DFT results

ordered Sr$_{0.8}$Ca$_{0.2}$O (space group No. 166), temperature: 300; Boltzmann equation in r²SCAN; orientationally averaged κ$_{lat}$ at room temperature from r2SCAN: 7.43 W m⁻¹ K⁻¹; κ$_{lat}$ along the lowest-conductivity axis (T = 300 K, BTE, r²SCAN): 7.04 W m⁻¹ K⁻¹; max-to-min anisotropy ratio of the phonon thermal conductivity at room temperature from r²SCAN BTE calculations: 1.08; mean phonon Γ/ω at room temperature (r2SCAN BTE): 2.80 %; proportion of κ$_{L}$ due to wave-like phonon tunnelling at room temperature (Boltzmann equation, r2SCAN): 4.80 %
Cu4TiTe4 (space group P-43m), temperature: 300; Boltzmann equation in r²SCAN; orientationally averaged κ$_{lat}$ at room temperature from r2SCAN: 5.03 W m⁻¹ K⁻¹; κ$_{lat}$ along the lowest-conductivity axis (T = 300 K, BTE, r²SCAN): 5.03 W m⁻¹ K⁻¹; max-to-min anisotropy ratio of the phonon thermal conductivity at room temperature from r²SCAN BTE calculations: 1.00; mean phonon Γ/ω at room temperature (r2SCAN BTE): 1.70 %; proportion of κ$_{L}$ due to wave-like phonon tunnelling at room temperature (Boltzmann equation, r2SCAN): 1.93 %
Ga2AlN3 (space group Cmc21), temperature: 300; Boltzmann equation in r²SCAN; orientationally averaged κ$_{lat}$ at room temperature from r2SCAN: 119.51 W m⁻¹ K⁻¹; κ$_{lat}$ along the lowest-conductivity axis (T = 300 K, BTE, r²SCAN): 112.59 W m⁻¹ K⁻¹; max-to-min anisotropy ratio of the phonon thermal conductivity at room temperature from r²SCAN BTE calculations: 1.13; mean phonon Γ/ω (r2SCAN, 300 K): 0.3 %; proportion of κ$_{L}$ due to wave-like phonon tunnelling at room temperature (Boltzmann equation, r2SCAN): 0.00 %
CaSiTeO$_{6}$ (space group No. 149), temperature: 300; Boltzmann equation in r²SCAN; orientationally averaged κ$_{lat}$ at room temperature from r2SCAN: 13.88 W m⁻¹ K⁻¹; κ$_{lat}$ along the lowest-conductivity axis (T = 300 K, BTE, r²SCAN): 6.18 W m⁻¹ K⁻¹; max-to-min anisotropy ratio of the phonon thermal conductivity at room temperature from r²SCAN BTE calculations: 2.87; mean phonon Γ/ω at room temperature (r2SCAN BTE): 0.90 %; proportion of κ$_{L}$ due to wave-like phonon tunnelling at room temperature (Boltzmann equation, r2SCAN): 1.00 %
ordered Ca$_{2}$Hf$_{0.5}$Zr$_{0.5}$O$_{4}$ (space group No. 55), temperature: 300; Boltzmann equation in r²SCAN; orientationally averaged κ$_{lat}$ at room temperature from r2SCAN: 7.03 W m⁻¹ K⁻¹; κ$_{lat}$ along the lowest-conductivity axis (T = 300 K, BTE, r²SCAN): 5.44 W m⁻¹ K⁻¹; max-to-min anisotropy ratio of the phonon thermal conductivity at room temperature from r²SCAN BTE calculations: 1.87; mean phonon Γ/ω at room temperature (r2SCAN BTE): 2.02 %; proportion of κ$_{L}$ due to wave-like phonon tunnelling at room temperature (Boltzmann equation, r2SCAN): 8.62 %
ZnHg$_{2}$S$_{3}$ (space group No. 9), temperature: 300; Boltzmann equation in r²SCAN; orientationally averaged κ$_{lat}$ at room temperature from r2SCAN: 0.582 W m⁻¹ K⁻¹; κ$_{lat}$ along the lowest-conductivity axis (T = 300 K, BTE, r²SCAN): 0.47 W m⁻¹ K⁻¹; max-to-min anisotropy ratio of the phonon thermal conductivity at room temperature from r²SCAN BTE calculations: 1.61; mean phonon Γ/ω at room temperature (r2SCAN BTE): 5.48 %; proportion of κ$_{L}$ due to wave-like phonon tunnelling at room temperature (Boltzmann equation, r2SCAN): 25.64 %
LiGe3SbTe5 (space group Cm), temperature: 300; Boltzmann equation in r²SCAN; orientationally averaged κ$_{lat}$ at room temperature from r2SCAN: 0.739 W m⁻¹ K⁻¹; κ$_{lat}$ along the lowest-conductivity axis (T = 300 K, BTE, r²SCAN): 0.42 W m⁻¹ K⁻¹; max-to-min anisotropy ratio of the phonon thermal conductivity at room temperature from r²SCAN BTE calculations: 2.38; mean phonon Γ/ω at room temperature (r2SCAN BTE): 7.32 %; proportion of κ$_{L}$ due to wave-like phonon tunnelling at room temperature (Boltzmann equation, r2SCAN): 29.46 %
CaZn2As2 (space group P-3m1), temperature: 300; Boltzmann equation in r²SCAN; orientationally averaged κ$_{lat}$ at room temperature from r2SCAN: 4.72 W m⁻¹ K⁻¹; κ$_{lat}$ along the lowest-conductivity axis (T = 300 K, BTE, r²SCAN): 3.31 W m⁻¹ K⁻¹; max-to-min anisotropy ratio of the phonon thermal conductivity at room temperature from r²SCAN BTE calculations: 1.64; mean phonon Γ/ω at room temperature (r2SCAN BTE): 2.16 %; proportion of κ$_{L}$ due to wave-like phonon tunnelling at room temperature (Boltzmann equation, r2SCAN): 3.41 %
ZnMg$_{2}$Te$_{3}$ (space group No. 36), temperature: 300; Boltzmann equation in r²SCAN; orientationally averaged κ$_{lat}$ at room temperature from r2SCAN: 9.7 W m⁻¹ K⁻¹; κ$_{lat}$ along the lowest-conductivity axis (T = 300 K, BTE, r²SCAN): 8.80 W m⁻¹ K⁻¹; max-to-min anisotropy ratio of the phonon thermal conductivity at room temperature from r²SCAN BTE calculations: 1.21; mean phonon Γ/ω at room temperature (r2SCAN BTE): 1.00 %; proportion of κ$_{L}$ due to wave-like phonon tunnelling at room temperature (Boltzmann equation, r2SCAN): 1.00 %
FeMnY$_{2}$O$_{6}$ (space group No. 14), temperature: 300; Boltzmann equation in r²SCAN (remark: without scattering by spins); orientationally averaged κ$_{lat}$ at room temperature from r2SCAN: 5.43 W m⁻¹ K⁻¹; κ$_{lat}$ along the lowest-conductivity axis (T = 300 K, BTE, r²SCAN): 4.94 W m⁻¹ K⁻¹; max-to-min anisotropy ratio of the phonon thermal conductivity at room temperature from r²SCAN BTE calculations: 1.16
BeZnO$_{2}$ (space group No. 33), temperature: 300; Boltzmann equation in r²SCAN; orientationally averaged κ$_{lat}$ at room temperature from r2SCAN: 22.98 W m⁻¹ K⁻¹; κ$_{lat}$ along the lowest-conductivity axis (T = 300 K, BTE, r²SCAN): 20.71 W m⁻¹ K⁻¹; max-to-min anisotropy ratio of the phonon thermal conductivity at room temperature from r²SCAN BTE calculations: 1.17; mean phonon Γ/ω at room temperature (r2SCAN BTE): 0.91 %; proportion of κ$_{L}$ due to wave-like phonon tunnelling at room temperature (Boltzmann equation, r2SCAN): 1.62 %
perovskite GaLuO$_{3}$ (space group No. 62), temperature: 300; Boltzmann equation in r²SCAN; orientationally averaged κ$_{lat}$ at room temperature from r2SCAN: 6.4 W m⁻¹ K⁻¹; κ$_{lat}$ along the lowest-conductivity axis (T = 300 K, BTE, r²SCAN): 6.22 W m⁻¹ K⁻¹; max-to-min anisotropy ratio of the phonon thermal conductivity at room temperature from r²SCAN BTE calculations: 1.08; mean phonon Γ/ω at room temperature (r2SCAN BTE): 2.30 %; proportion of κ$_{L}$ due to wave-like phonon tunnelling at room temperature (Boltzmann equation, r2SCAN): 8.03 %
CuHgInTe3 (space group C2221), temperature: 300; Boltzmann equation in r²SCAN (remark: without scattering by electrons); orientationally averaged κ$_{lat}$ at room temperature from r2SCAN: 1.55 W m⁻¹ K⁻¹; κ$_{lat}$ along the lowest-conductivity axis (T = 300 K, BTE, r²SCAN): 1.05 W m⁻¹ K⁻¹; max-to-min anisotropy ratio of the phonon thermal conductivity at room temperature from r²SCAN BTE calculations: 1.77
Hf3SnO8 (space group P1), temperature: 300; Boltzmann equation in r²SCAN; orientationally averaged κ$_{lat}$ at room temperature from r2SCAN: 6.79 W m⁻¹ K⁻¹; κ$_{lat}$ along the lowest-conductivity axis (T = 300 K, BTE, r²SCAN): 5.88 W m⁻¹ K⁻¹; max-to-min anisotropy ratio of the phonon thermal conductivity at room temperature from r²SCAN BTE calculations: 1.25; mean phonon Γ/ω at room temperature (r2SCAN BTE): 1.71 %; proportion of κ$_{L}$ due to wave-like phonon tunnelling at room temperature (Boltzmann equation, r2SCAN): 4.77 %
TlNbO4 (space group C2/c), temperature: 300; Boltzmann equation in r²SCAN; orientationally averaged κ$_{lat}$ at room temperature from r2SCAN: 2.33 W m⁻¹ K⁻¹; κ$_{lat}$ along the lowest-conductivity axis (T = 300 K, BTE, r²SCAN): 1.27 W m⁻¹ K⁻¹; max-to-min anisotropy ratio of the phonon thermal conductivity at room temperature from r²SCAN BTE calculations: 2.38; mean phonon Γ/ω at room temperature (r2SCAN BTE): 5.18 %; proportion of κ$_{L}$ due to wave-like phonon tunnelling at room temperature (Boltzmann equation, r2SCAN): 22.10 %
SnHgCuAgS$_{4}$ (space group No. 82), temperature: 300; Boltzmann equation in r²SCAN (remark: without scattering by electrons); orientationally averaged κ$_{lat}$ at room temperature from r2SCAN: 0.791 W m⁻¹ K⁻¹; κ$_{lat}$ along the lowest-conductivity axis (T = 300 K, BTE, r²SCAN): 0.77 W m⁻¹ K⁻¹; max-to-min anisotropy ratio of the phonon thermal conductivity at room temperature from r²SCAN BTE calculations: 1.03
Cu2ZnIn2S5 (space group C2221), temperature: 300; Boltzmann equation in r²SCAN; orientationally averaged κ$_{lat}$ at room temperature from r2SCAN: 7.4 W m⁻¹ K⁻¹; κ$_{lat}$ along the lowest-conductivity axis (T = 300 K, BTE, r²SCAN): 6.90 W m⁻¹ K⁻¹; max-to-min anisotropy ratio of the phonon thermal conductivity at room temperature from r²SCAN BTE calculations: 1.12; mean phonon Γ/ω at room temperature (r2SCAN BTE): 1.94 %; proportion of κ$_{L}$ due to wave-like phonon tunnelling at room temperature (Boltzmann equation, r2SCAN): 2.94 %
In$_{2}$PbK$_{2}$O$_{6}$ (space group No. 63), temperature: 300; Boltzmann equation in r²SCAN; orientationally averaged κ$_{lat}$ at room temperature from r2SCAN: 4.93 W m⁻¹ K⁻¹; κ$_{lat}$ along the lowest-conductivity axis (T = 300 K, BTE, r²SCAN): 2.26 W m⁻¹ K⁻¹; max-to-min anisotropy ratio of the phonon thermal conductivity at room temperature from r²SCAN BTE calculations: 2.78; mean phonon Γ/ω at room temperature (r2SCAN BTE): 2.32 %; proportion of κ$_{L}$ due to wave-like phonon tunnelling at room temperature (Boltzmann equation, r2SCAN): 6.36 %
Cd$_{2}$AsI (space group No. 122), temperature: 300; Boltzmann equation in r²SCAN; orientationally averaged κ$_{lat}$ at room temperature from r2SCAN: 0.60 W m⁻¹ K⁻¹; κ$_{lat}$ along the lowest-conductivity axis (T = 300 K, BTE, r²SCAN): 0.58 W m⁻¹ K⁻¹; max-to-min anisotropy ratio of the phonon thermal conductivity at room temperature from r²SCAN BTE calculations: 1.06; mean phonon Γ/ω at room temperature (r2SCAN BTE): 7.25 %; proportion of κ$_{L}$ due to wave-like phonon tunnelling at room temperature (Boltzmann equation, r2SCAN): 19.76 %
chalcopyrite GaCuS$_{2}$ (space group No. 122), temperature: 300; Boltzmann equation in r²SCAN; orientationally averaged κ$_{lat}$ at room temperature from r2SCAN: 11.02 W m⁻¹ K⁻¹; κ$_{lat}$ along the lowest-conductivity axis (T = 300 K, BTE, r²SCAN): 10.52 W m⁻¹ K⁻¹; max-to-min anisotropy ratio of the phonon thermal conductivity at room temperature from r²SCAN BTE calculations: 1.14; mean phonon Γ/ω at room temperature (r2SCAN BTE): 2.78 %; proportion of κ$_{L}$ due to wave-like phonon tunnelling at room temperature (Boltzmann equation, r2SCAN): 1.53 % [measured: thermal conductivity = 9.3 W/(m K) (295 K)]
MgTeO$_{4}$ (space group No. 14), temperature: 300; Boltzmann equation in r²SCAN; orientationally averaged κ$_{lat}$ at room temperature from r2SCAN: 18.7 W m⁻¹ K⁻¹; κ$_{lat}$ along the lowest-conductivity axis (T = 300 K, BTE, r²SCAN): 13.63 W m⁻¹ K⁻¹; max-to-min anisotropy ratio of the phonon thermal conductivity at room temperature from r²SCAN BTE calculations: 1.85; mean phonon Γ/ω at room temperature (r2SCAN BTE): 0.90 %; proportion of κ$_{L}$ due to wave-like phonon tunnelling at room temperature (Boltzmann equation, r2SCAN): 1.00 %
Gd$_{4}$NaS$_{5}$ (space group No. 166), temperature: 300; Boltzmann equation in r²SCAN (remark: without scattering by electrons or spins; metallic, and in good metals electrons carry most of the heat; the lattice part leaves out scattering by electrons, so may be too high); orientationally averaged κ$_{lat}$ at room temperature from r2SCAN: 7.02 W m⁻¹ K⁻¹; κ$_{lat}$ along the lowest-conductivity axis (T = 300 K, BTE, r²SCAN): 3.00 W m⁻¹ K⁻¹; max-to-min anisotropy ratio of the phonon thermal conductivity at room temperature from r²SCAN BTE calculations: 3.02
SnLa$_{2}$O$_{5}$ (space group No. 62), temperature: 300; Boltzmann equation in r²SCAN; orientationally averaged κ$_{lat}$ at room temperature from r2SCAN: 4.62 W m⁻¹ K⁻¹; κ$_{lat}$ along the lowest-conductivity axis (T = 300 K, BTE, r²SCAN): 3.15 W m⁻¹ K⁻¹; max-to-min anisotropy ratio of the phonon thermal conductivity at room temperature from r²SCAN BTE calculations: 2.26; mean phonon Γ/ω at room temperature (r2SCAN BTE): 2.61 %; proportion of κ$_{L}$ due to wave-like phonon tunnelling at room temperature (Boltzmann equation, r2SCAN): 9.38 %
SnZnN$_{2}$ (space group No. 156), temperature: 300; Boltzmann equation in r²SCAN; orientationally averaged κ$_{lat}$ at room temperature from r2SCAN: 7.63 W m⁻¹ K⁻¹; κ$_{lat}$ along the lowest-conductivity axis (T = 300 K, BTE, r²SCAN): 7.35 W m⁻¹ K⁻¹; max-to-min anisotropy ratio of the phonon thermal conductivity at room temperature from r²SCAN BTE calculations: 1.11; mean phonon Γ/ω at room temperature (r2SCAN BTE): 5.00 %; proportion of κ$_{L}$ due to wave-like phonon tunnelling at room temperature (Boltzmann equation, r2SCAN): 4.00 %